## 1T-titanium diselenide
r²SCAN+D4 results
shear modulus: 23 GPa
Young's modulus: 57 GPa

## RuAs4 (C2/m)
r2SCAN results
shear modulus: 76 GPa
Young's modulus: 188 GPa

## Fe2Si2Tm (I4/mmm)
r2SCAN results
shear modulus: 71 GPa
Young's modulus: 181 GPa

## Ag2MgGeSe4 (I-4)
r2SCAN results
shear modulus: 14 GPa
Young's modulus: 39 GPa

## Ag2CdS3SeSn (Pc)
r²SCAN+rVV10 results
shear modulus: 12 GPa
Young's modulus: 34 GPa

## perovskite LaO3Tm
r2SCAN results
shear modulus: 74 GPa
Young's modulus: 192 GPa

## N4PbSiZn2 (Pmn21)
r2SCAN results
shear modulus: 84 GPa
Young's modulus: 214 GPa

## OSc3Sn (P4/mbm)
r2SCAN results
shear modulus: 51 GPa
Young's modulus: 132 GPa

## SrMg3SnN4 (Cm)
r2SCAN results
shear modulus: 55 GPa
Young's modulus: 140 GPa

## potassium sodium niobate (KNaNb2O6) (Pm)
r2SCAN results
shear modulus: 52 GPa
Young's modulus: 137 GPa
experiment: K0.5Na0.5NbO3 (alloy, Amm2): Young's modulus = 102 GPa (298 K, poled ceramic, constant field); KNaNb2O6 (alloy, Amm2): shear modulus = 47.2 GPa (resonant ultrasound spectroscopy)

## AlGa3Sr3 (Imm2)
r²SCAN+rVV10 results
shear modulus: 24 GPa
Young's modulus: 59 GPa

## CeMgAg (P-62m)
r2SCAN results
shear modulus: 17 GPa
Young's modulus: 46 GPa

## Cd5Se8Tl2 (I-4m2)
r²SCAN+rVV10 results
shear modulus: 14 GPa
Young's modulus: 38 GPa

## Co4Hf3Zn (R-3m)
r2SCAN results
shear modulus: 79 GPa
Young's modulus: 204 GPa

## Pr3Rh2Sn7 (Cmmm)
r2SCAN results
shear modulus: 34 GPa
Young's modulus: 90 GPa

## Sc4HgS2 (Cmcm)
r2SCAN results
shear modulus: 46 GPa
Young's modulus: 119 GPa

## Cr8Ru (R-3)
r2SCAN results
shear modulus: 117 GPa
Young's modulus: 268 GPa

## monoclinic arsenic triselenide (P21/c)
r²SCAN+rVV10 results
shear modulus: 13 GPa
Young's modulus: 33 GPa
experiment: As2Se3 (amorphous): shear modulus = 8 GPa; As2Se3 (amorphous, glass): Young's modulus = 18.3 GPa

## MgPd2In3 (Cmcm)
r2SCAN results
shear modulus: 40 GPa
Young's modulus: 101 GPa

## In2La4O (I4/mmm)
PBEsol results
shear modulus: 18 GPa
Young's modulus: 48 GPa

## Cr2Li2O12P3 (P-1)
r²SCAN+rVV10 results
shear modulus: 53 GPa
Young's modulus: 135 GPa

## Ga11La6O28Ta (C2)
r2SCAN results
shear modulus: 43 GPa
Young's modulus: 116 GPa

## BeCu2SiTe4 (I-4)
r²SCAN+rVV10 results
shear modulus: 33 GPa
Young's modulus: 84 GPa

## Al3N4Sc (Pmn21)
r2SCAN results
shear modulus: 94 GPa
Young's modulus: 241 GPa